DFT results

Q: What does HSE03+SOC give for Sc2CuAl3 (R-3m, no. 166)?
A: The average DOS within approximately ±0.2 eV of the Fermi level is 0.589 states/eV per atom.

Q: What does DFT (PBEsol) give for TaNbCo6Al4 (I4/mmm)?
A: The average DOS within approximately ±0.4 eV of the Fermi level is 0.588 states/eV per atom, the G_H is 114.2 GPa, the isotropic Young's modulus in the Voigt–Reuss–Hill (VRH) scheme is 289.6 GPa, the Γ-point frequency of the computational cell's topmost phonon branch is 405.1 cm⁻¹, the energy of mixing ΔE_mix (reference states: NbCo3Al2 and TaCo3Al2, both in space group P4/mmm) is -0.040 meV/atom and the Poisson's ratio (Hill) is 0.269.

As measured, WP2 (Cmc21) has a band gap of 0 eV (a metal, no gap).
Task: estimate the HSE06 hybrid DFT result for WP2 (Immm).
Answer: theoretical E_gap 0.00 eV

Task: estimate the r2SCAN meta-GGA result for CaSc2ZrO6 (R3, no. 146) (+3.6% shear deformation between [11-20] and [0001]).
Answer: mean distance to the closest neighbouring atom 2.077 Å, shortest O nearest-neighbour distance 2.030 Å and maximum first-shell bond length around oxygen 2.510 Å